Lattice constant a: theory against experiment

### Zr3Ni3Sb4 (I-43d)
| source | value | notes |
|---|---|---|
| experiment | 9.062 Å | 295 K, diffraction |
| DFT (PBEsol) | 9.018 Å | calculated |
| DFT (PBE) | 9.124 Å | calculated |
| DFT (r2SCAN) | 9.093 Å | calculated |

### β1-K2UF6
| source | value | notes |
|---|---|---|
| experiment | 6.553 Å | β1, single crystal, X-ray diffraction |
| experiment | 6.54 Å | β1 |
| DFT (PBEsol) | 6.545 Å | calculated |

### CrCoGe (P63/mmc)
| source | value | notes |
|---|---|---|
| experiment | 4.092 Å | 300 K, diffraction |
| DFT (r2SCAN) | 4.05 Å | calculated |
| DFT (PBEsol) | 4.046 Å | calculated |

### 4H-ZnS
| source | value | notes |
|---|---|---|
| experiment | 3.806 Å | 4H |
| experiment | 3.814 Å | 4H |
| experiment | 3.82 Å | 4H |
| DFT (PBE) | 3.848 Å | calculated |
| hybrid DFT (HSE06) | 3.835 Å | calculated |
| DFT (PBEsol) | 3.787 Å | calculated |
| DFT (r2SCAN) | 3.808 Å | calculated |
| DFT (LDA) | 3.748 Å | calculated |

### MgHg2 (I4/mmm)
| source | value | notes |
|---|---|---|
| experiment | 3.83 Å | C11, CaC2 type |
| experiment | 3.838 Å | MoSi2 type |
| experiment | 3.84 Å | MoSi2 type |
| DFT (PBE) | 3.909 Å | calculated |
| DFT (PBEsol) | 3.807 Å | calculated |

### beta-AgBiSe2
| source | value | notes |
|---|---|---|
| experiment | 4.165 Å | diffraction |
| DFT (PBE) | 4.198 Å | calculated |
| DFT (PBEsol) | 4.133 Å | calculated |
| hybrid DFT (HSE06) | 4.163 Å | calculated |
| DFT (r2SCAN) | 4.169 Å | calculated |

### Ba3IrC3N3 (P63/m)
| source | value | notes |
|---|---|---|
| experiment | 9.228 Å | 293 K, neutron powder diffraction |
| DFT (r2SCAN) | 9.264 Å | calculated |

### LaRh6Ge4 (P-6m2)
| source | value | notes |
|---|---|---|
| experiment | 7.158 Å | X-ray diffraction |
| DFT (r2SCAN) | 7.173 Å | calculated |